Al8 B16 Bi7 Co1 O48 (space group C2) | r²SCAN | volume 13.5 Å³ per atom
La3Si (space group P42/n) | GGA-PBEsol | volume 29.1 Å³ per atom
Ni3InN (space group Pm-3m) | r²SCAN | volume 11.3 Å³ per atom
As1 Sc4 Te3 (space group Cmmm) | r²SCAN+rVV10 | volume 24.1 Å³ per atom
Cu3ZrSe3 (space group P-1) | r²SCAN+rVV10 | volume 18.3 Å³ per atom
Al1 Ni2 Tb2 (space group Cmmm) | r²SCAN | volume 19.2 Å³ per atom
O5 Pb3 Sn1 (space group P2₁) | r²SCAN+rVV10 | volume 18.2 Å³ per atom
anti-K2NiF4-type Ba₄As₂O | r²SCAN+rVV10 | volume 32.5 Å³ per atom
Cu16 Fe7 Se32 Sn8 Sr1 (space group I-42m) | r²SCAN | volume 23.5 Å³ per atom
N2 Ti5 (space group C2/c) | GGA-PBEsol | volume 12.8 Å³ per atom
In1 Mo1 Ti2 (space group Fm-3m) | r²SCAN | volume 17.1 Å³ per atom
MgZnTi2O6 (space group R3) | r²SCAN | volume 10.3 Å³ per atom
Co2 Hf4 In5 (space group Pbam) | r²SCAN | volume 19.7 Å³ per atom
Gd5 O12 Ru2 (space group C2/m) | r²SCAN | volume 13.6 Å³ per atom
Au2 Pt1 (space group I4/mmm) | r²SCAN | volume 16.7 Å³ per atom
As1 Ni1 Se1 (space group P2₁3) | r²SCAN | volume 16.6 Å³ per atom [experimental value: volume = 16.66 Å³/atom (diffraction)]